DFT results

With SCAN+rVV10, we obtain for stannite Cu2ZnSiTe4 in I-42m a volume per atom of 26 Å3/atom.
With HSE06, we obtain for Al3 Ni2 in Immm, No. 71 (remark: doubtful: it relaxed to a cell whose proportions differ from the given one's by over 8%) a volume per atom of 13 Å3/atom.
Calculations on Al1 Cu1 Rh2 in Fm-3m, No. 225 with HSEsol+SOC yield a volume per atom of 13 Å3/atom.
Calculations on Cd2 Hg2 Mg1 Se5 in I-4m2, No. 119 ([110] axis strained uniaxially by -3.6%) with HSE06 yield a volume per atom of 28 Å3/atom.
Calculations on Ag1 Na1 S1 in P4/nmm, No. 129 with PBEsol yield a volume per atom of 19 Å3/atom.
With r2SCAN, we obtain for Ni1 Si2 in Fm-3m, No. 225 (+2% biaxial strain parallel to (001)) a volume per atom of 13 Å3/atom. As measured, unstrained Ni1 Si2 (Fm-3m) has a volume of 13.17 Å³/atom (diffraction).
With rMS-RPBEl, we obtain for Hf2 Pt1 W1 in Fm-3m, No. 225 a volume per atom of 18 Å3/atom.
Calculations on Zn3HgS3Se in Amm2 with HSE06 yield a volume per atom of 22 Å3/atom.